Computed values

Formula; Symmetry; lab value; Functional; Remark; Energy of formation [eV per atom]
Zr3TiO8; P-43m; -; LDA; -; -3.7
W2Si; I4/mcm, #140; -; r2SCAN-L; -; -0.1
Na2TlCl3; Immm, #71; -; r2SCAN; -; -1.7
D03 Fe3Ga; Fm-3m; -; PBEsol; -; -0.1
2H beta-CuCNS; -; -; PBEsol; -; 0.1
Ba2SrCaS4; Cmmm, #65; -; PET-OMat-S (machine-learned potential); -; -2.0
TiTaCu2; Fm-3m; -; PBEsol; -; 0.1
Pd3PtSi8; Pm-3m, #221; -; SevenNet-0 (machine-learned potential); -; -0.3
Ba2Bi2O5; P4/mmm, #123; -; optB88-vdW; doubtful: it includes the strain energy of another functional's geometry; -2.1
Y2SiS; P4/mmm, #123; -; PET-OMAD-S (machine-learned potential); -; -1.5
cubic strontium chloride; -; formation enthalpy -828.4 kJ/mol (298 K); r2SCAN; -; -2.9
Ba4FeCoO6; C2/m, #12; -; r2SCAN+rVV10; -; -2.4
ZrPdGeSi; Pmn21, #31; -; HSE06; -; -0.7
MgZnSe2; R3m; -; revTPSS; doubtful: it includes the strain energy of another functional's geometry; -1.0
In3Al2AsSb4; R3m, #160; -; r2SCAN+D4; -; -0.2
Ga3AsSb2; Imm2, #44; -; r2SCAN; -; -0.3
Sr2Ag2AsPO8; Amm2; -; WC; -; -1.9
InGa2BAs4; Pmm2, #25; -; r2SCAN; -; -0.2
Sn2WMoTe8; P3m1, #156; -; rVV10; -; 0.0
dicobalt carbide (Co2C); Pnnm, #58; formation enthalpy 16.8 kJ/mol (298 K); HSE06; doubtful: it includes the strain energy of another functional's geometry; 0.6
ZrNi5; Cmmm; ZrNi5 (F-43m): formation enthalpy -209.9 kJ/mol (powder, calorimetry); vdW-DF-cx; doubtful: it includes the strain energy of another functional's geometry; -0.3
TaNbAs2P2; P-1; -; optB88-vdW; doubtful: it includes the strain energy of another functional's geometry; -0.6
Y3RuNi2; P4/mmm, #123; -; r2SCAN+rVV10; -; -0.4
Pb2Ge2STe3; R3m, #160; -; LDA; doubtful: it includes the strain energy of another functional's geometry; -0.2